crystal  symmetry  case  expt.  method  result
tetragonal SnSiS4  P-4m2  -  -  HSEsol  calculated smallest direct gap 2.494 eV
NaCl-type TlBr  -  uniaxial [001] strain of +2.4%  unstrained TlBr (Pm-3m): smallest direct gap 3.05 eV (optical)  PBE  calculated smallest direct gap 2.342 eV
15R-ZnS  -  initialized in form 2 of R3m  -  PBEsol  energy relative to the R3m (form 1) structure -0.080 meV/atom
cubic KF  Fm-3m  -  volume 19.11 Å³/atom (diffraction)  PW91  volume 19.7 Å³/atom
Pb2Si4CGe5  P3m1  -  -  PBEsol  density of states within about 0.4 eV of the Fermi level 0.378 states/eV per atom
rhombohedral ZnHfO3  R3c  (11-20) in-plane biaxial strain of +2%  -  PBE  strain normal to the (11-20) plane -1.434 %
rhombohedral ScCdInO4  R3m  -  -  r2SCAN  volume 13.7 Å³/atom
Ga4As3Sb  R3m  -2.4% biaxial strain in the (0001) plane, other dimensions held  -  GFN1-xTB (tight binding)  energy relative to the unstrained cell 13.01 meV/atom; mean in-plane stress, positive in tension -3.626 GPa